Simulation summary

formula & symmetry & system & theory & remark & result & lab value \\
\hline
Mg₂PbGeBi₄ & I4̄ & - & MACE-MPA-0 (machine-learned potential) & - & ΔEf 0.13 eV/atom & - \\
Zn₃In & I4/mmm & - & HSEsol+SOC & - & calculated band gap Eg 0.00 eV & - \\
Cd₅S₄Se & Cm & +1.5% uniaxial strain along [010] & PET-OMat-S (machine-learned potential) & - & volume 27.0 Å^3/atom & - \\
LiVS₃ & Cm & - & optB88-vdW & - & lowest zone-center optical phonon frequency (negative if imaginary) 106.5 cm-1 & - \\
GaB₂As₂Sb & P3m1 & - & r²SCAN+rVV10 & - & harmonic average of the effective mass of holes over crystal directions 0.179 m0 & - \\
VCrNbC3 & C2 & - & DFT (r2SCAN) & - & electronic density of states near the Fermi level (within about 0.4 eV) 0.396 states/eV per atom; electron spin polarization in an energy window around EF 11.29 %; maximum local spin moment 2.187 Bohr magnetons & - \\
2H-SiC & P63mc & -1.5% biaxial strain in the (11-20) plane & DFT (r2SCAN) & - & lowest zone-center optical phonon frequency (negative if imaginary) 269.4 cm-1; orientation-averaged phonon thermal conductivity at 300 K 565.8 W/(m K); lattice thermal conductivity perpendicular to the c axis at 300 K 588.3 W/(m K); lattice thermal conductivity κL along c at 300 K 520.6 W/(m K); isotopically pure lattice thermal conductivity κ_pure at 300 K, averaged over x, y and z 647.2 W/(m K) & unstrained SiC (6H, P63mc): thermal conductivity 4.9 W/(cm K) (298 K), thermal conductivity 273 W/(m K) (single crystal, along c, 300 K, semi-insulating); unstrained SiC (α, P63mc): thermal conductivity 490 W/(m K) (in the basal plane) \\
MgBe₂ZnS₄ & P4̄2m & -1% biaxial strain in the (001) plane & SevenNet-0 (machine-learned potential) & without LO-TO splitting & highest phonon wavenumber at q = 0 (without LO–TO splitting) 528 cm-1 & - \\
Ba2ZrPdO6 & Fm-3m & - & LC-ωPBE & - & bulk elastic modulus 186 GPa & - \\
TaCoAl₅ & P4/mmm & - & PET-OMat-S (machine-learned potential) & without LO-TO splitting & highest phonon wavenumber at q = 0 (without LO–TO splitting) 372 cm-1 & - \\
SrCa₃Pt₆Zn₂ & R3m & - & DFT (r2SCAN) & - & electronic density of states near the Fermi level (within about 0.4 eV) 0.341 states/eV per atom; max. Γ phonon freq. (computed cell) 239.1 cm-1; enthalpy of mixing ΔH_mix from the R3̄m end members Ca₂Pt₃Zn and Sr₂Pt₃Zn 4.559 meV per atom & - \\
V₂CP₂ & C2/m & - & HSE06+D3(BJ) & - & electronic density of states near the Fermi level (within about 0.4 eV) 0.274 states/eV per atom; max. Γ phonon freq. (computed cell) 733.5 cm-1 & - \\
HfTiN₂ & P3̄m1 & - & DFT-PBEsol & - & ΔEf -1.79 eV/atom & - \\
AlB₄Sb₅ & R3m & - & TM & - & electronic density of states near the Fermi level (within about 0.2 eV) 0.144 states/eV per atom & - \\
Ag2CuSiSSe3 & Cm & - & DFT (r2SCAN) & - & lowest zone-center optical phonon frequency (negative if imaginary) 42.31 cm-1 & - \\
GaAl₅N₆ & P3m1 & - & DFT (r2SCAN) & - & cell length a 3.104 Å; c 15.21 Å; volumetric mass density 3.776 g/cm3; mean nearest-neighbor separation 1.893 Å; minimum first-shell distance around N 1.880 Å; largest N–ligand distance in the first coordination shell 1.960 Å & - \\
Co2PtPdSi2 & P4mm & +1.5% uniaxial strain along [110] & vdW-DF-cx & - & volume 12.6 Å^3/atom & - \\
SrCd₂TeO₆ & R3̄ & - & r²SCAN+D4 & - & volume 13.8 Å^3/atom & - \\
YHAt₂ & P6₃/mmc & - & PET-MAD-S 1.6+D3(BJ) (machine-learned potential) & without LO-TO splitting & highest phonon wavenumber at q = 0 (without LO–TO splitting) 872 cm-1 & - \\
K₃AuC₄N₄ & R3c & - & hybrid DFT (HSE06) & doubtful: the cell isn't fully relaxed & ΔEf -0.17 eV/atom & - \\
tetragonal scheelite lutetium orthoniobate & - & - & DFT (LDA) & doubtful: it includes the strain energy of another functional's geometry & ΔEf -3.54 eV/atom & - \\
α-krypton(II) fluoride & - & at 4 GPa & SevenNet-0+D3(BJ) (machine-learned potential) & without LO-TO splitting & highest phonon wavenumber at q = 0 (without LO–TO splitting) 486 cm-1 & - \\
dinickel phosphide (Ni₂P) & Fm3̄m & - & hybrid DFT (HSE06) & - & volume 11.6 Å^3/atom & Ni2P (P-62m): volume 11.17 Å³/atom (diffraction) \\
In2Al4N3As3 & P3m1 & - & DFT-PBEsol & - & electronic density of states near the Fermi level (within about 0.4 eV) 0.117 states/eV per atom; polycrystalline shear modulus in the Voigt-Reuss-Hill approximation 33.27 GPa; Hill-averaged Young's modulus 89.15 GPa; elastic stiffness c11 131.7 GPa; elastic stiffness c12 64.88 GPa; elastic stiffness c13 66.47 GPa & - \\